{"formula": "carlinite (Tl₂S)", "xc": "PBE0", "mean atomic volume [A^3/atom]": 32.1, "experimental value": "volume = 28.71 Å³/atom (diffraction)"}
{"formula": "tistarite (Ti₂O₃)", "xc": "r2SCAN+U", "remark": "in the listed cell's axes, as a mean over any domains of the calculated C2/c structure", "C11 [GPa]": 304, "C12 [GPa]": 151, "C13 [GPa]": 139, "C33 [GPa]": 218, "C44 [GPa]": 84.5, "C66 [GPa]": 76.5}
{"formula": "RbAuCl₄", "sg": "C2/c, #15", "xc": "revPBE", "ΔHf [eV/atom]": -0.94, "experimental value": "formation enthalpy = -614 kJ/mol (isoperibol solution calorimetry)"}
{"formula": "rocksalt EuO", "xc": "r2SCAN+rVV10", "C33 [GPa]": 232, "C44 [GPa]": 55.2, "C66 [GPa]": 55.2, "experimental value": "C44 = 54.2 GPa (single crystal, 78 K, ultrasonic velocities)"}